First-principles data

According to PET-OMAD-S (machine-learned potential), C6 Hf8 Nb1 (space group C2/m, #12) has a V/N of 14.4 Å³ per atom.

According to r2SCAN, elpasolite Cs2NaUCl6 has a V/N of 32.6 Å³ per atom.

According to r2SCAN, Ru3 Sc4 Si1 (space group P4/mmm, #123) has a V/N of 16.6 Å³ per atom.

At the r2SCAN+D3(BJ) level, Au1 Ca4 N2 Sn1 (space group Amm2, #38) shows a V/N of 20.5 Å³ per atom.

According to PBEsol, Rh2Pd7 (space group P-31m) has a V/N of 14.3 Å³ per atom.

At the SevenNet-l3i5 (machine-learned potential) level, Cr2 Fe1 Se4 (space group C2/m, #12) shows a V/N of 19.2 Å³ per atom.

According to PBEsol, N2 O1 Zr2 (space group C2/m, #12) has a V/N of 12.0 Å³ per atom.

According to r2SCAN+D3(BJ), Ge1 N1 Sc4 Sn1 (space group Cmcm, #63) has a V/N of 19.1 Å³ per atom.

At the rigid-ion Morse (force field) level, rutile SnO2 (space group P42/mnm) shows a V/N of 12.0 Å³ per atom. Measurements on it find a volume of 11.92 Å³/atom (diffraction).

According to MACE-MPA-0 (machine-learned potential), Br2 Cl4 Cs2 V1 (space group I4/mmm, #139) has a V/N of 35.2 Å³ per atom.

According to LDA, Cd1 K2 O2 (space group Pbcn, #60) has a V/N of 17.8 Å³ per atom. Experimentally, it has a volume of 19.20 Å³/atom (diffraction).

At the r2SCAN level, Co1 Fe5 Hf4 Mn2 (space group C2/m, #12) (remark: doubtful) shows a V/N of 14.6 Å³ per atom.

At the PET-MAD-S 1.6 (machine-learned potential) level, Au1 Mg4 Rh1 (space group P2/m, #10) shows a V/N of 17.5 Å³ per atom.

According to r2SCAN, Fe1 O6 Sb2 (space group P4_2/mnm, #136) has a V/N of 11.5 Å³ per atom.

According to r2SCAN, Ag8 Cu1 (space group R-3, #148) has a V/N of 16.7 Å³ per atom.

According to PBEsol, CsO (space group Cmce) has a V/N of 25.2 Å³ per atom. In the lab, CsO (Immm) shows a volume of 26.11 Å³/atom (diffraction).

According to r2SCAN, Ag1 Cl3 F3 Te1 (space group Fmm2, #42) has a V/N of 25.4 Å³ per atom.

At the PBEsol level, orthorhombic silver indium selenide shows a V/N of 27.3 Å³ per atom. In experiments on AgInSe2 (I-42d), the volume is 27.00 Å³/atom (diffraction).

At the r2SCAN level, Ag1 Co3 Pd2 Sb6 (space group R-3, #148) shows a V/N of 18.9 Å³ per atom.

According to PBEsol, Al1 Ga1 Nb2 O8 (space group P-1, #2) has a V/N of 10.3 Å³ per atom.

At the PET-OMat-S (machine-learned potential) level, Cd2 S1 Te5 Zn4 (space group Cm, #8) shows a V/N of 30.0 Å³ per atom.

According to TM, Hf6 In1 Pb1 (space group P-6m2, #187) has a V/N of 21.4 Å³ per atom.

According to r2SCAN, double perovskite Sr2CuOsO6 has a V/N of 12.3 Å³ per atom.

At the PET-OMat-S (machine-learned potential) level, NbWCo10Pt2Al2 (space group Imm2) shows a V/N of 12.3 Å³ per atom.

According to PET-OMat-S (machine-learned potential), Cd3 Mg2 S4 Se1 (space group Imm2, #44) has a V/N of 25.6 Å³ per atom.

According to PBEsol, Bi1 Cu4 In2 Sn1 (space group Pmm2, #25) has a V/N of 18.7 Å³ per atom.

According to SevenNet-l3i5 (machine-learned potential), In3ScO6 (space group R-3) has a V/N of 13.3 Å³ per atom.

According to rev-vdW-DF2, Br2 O1 Y2 (space group C2/m, #12) has a V/N of 25.3 Å³ per atom.

According to MACE-MPA-0 (machine-learned potential), Ba2 Rh2 Zn1 (space group R-3m, #166) has a V/N of 33.7 Å³ per atom.

According to SevenNet-l3i5 (machine-learned potential), S3 Zr2 (space group C2/m, #12) has a V/N of 20.6 Å³ per atom.

According to PBEsol, Sr4Au2N (space group I4/mmm) has a V/N of 28.5 Å³ per atom.

According to MACE-MPA-0+D3(BJ) (machine-learned potential), BaSb2O4 (space group C2/m) has a V/N of 20.8 Å³ per atom.